θ-aluminium oxide (space group C2/m), pressure: 6 GPa
functional: r2SCAN
volume: 9.1 A^3/atom
experiment: Al2O3 (C2/m) at ambient pressure: volume = 9.37 Å³/atom (diffraction)

BaCdGaGe2 (space group I-4m2)
functional: r2SCAN
theoretical density: 6.337 g/cm^3
average nearest-neighbor distance: 2.837 Å
lattice parameter along the a axis: 4.835 Å
unit cell dimension c: 10.42 Å
mean bond length between the Cd site and its 4 nearest neighbours: 2.757 Å

PbB2ZrO6 (space group R-3)
functional: SevenNet-l3i5 (machine-learned potential)
single-crystal elastic constant C44: 34.15 GPa
Poisson's ratio (Hill): 0.319
longitudinal sound speed in the polycrystalline material: 5.418 km s⁻¹
isotropic aggregate V_S: 2.795 km s⁻¹
Debye temperature from elastic constants: 398.3 K

tetragonal platinum monosulfide, under biaxial strain of -4.5% in the (100) plane
functional: PET-MAD-S 1.6 (machine-learned potential)
strain energy: 73.36 meV per atom
⟨σ_∥⟩ (tension positive): -14.98 GPa

ordered Li₂ZrSe₁.₅S₁.₅ (space group Cm)
functional: r2SCAN
ΔE_f: -1.58 eV atom⁻¹

Ag₈SF₆ (space group R-3)
functional: HSE06
ΔE_f: -0.89 eV atom⁻¹

BiSb₃P₄O₄ (space group P1)
functional: MACE-MPA-0+D3(BJ) (machine-learned potential)
G_H: 12.81 GPa
Young's modulus (Voigt–Reuss–Hill average): 34.16 GPa
Poisson's ratio (Hill): 0.334
longitudinal sound speed in the polycrystalline material: 3.136 km s⁻¹
isotropic aggregate V_S: 1.567 km s⁻¹
Debye temperature from elastic constants: 192.1 K

Ba₃SrNb₂O₉ (barium strontium niobium oxide) (space group P-3m1)
functional: HSE06+BSE
binding energy of the first direct exciton: 0.733 eV
first bright exciton energy E_X: 3.958 eV
n_BSE(589 nm): 2.204

Ca₂Pt₃Si (calcium platinum silicide) (space group R-3m)
functional: vdW-DF2
volume: 19.9 A^3/atom

Ba₆SeSTe₄ (space group C2/m)
functional: PET-MAD-S 1.6 (machine-learned potential)
compression modulus: 34 GPa

chalcopyrite ZGP
functional: PBEsol
theoretical lowest direct band-gap energy E_dir: 1.243 eV
experiment: smallest direct gap = 2.39 eV (300 K, reflectance spectra)

GaAl₄N₂Sb₃ (space group I-4m2)
functional: PBEsol
lowest optical phonon frequency at Γ (imaginary shown as negative): 29.65 1/cm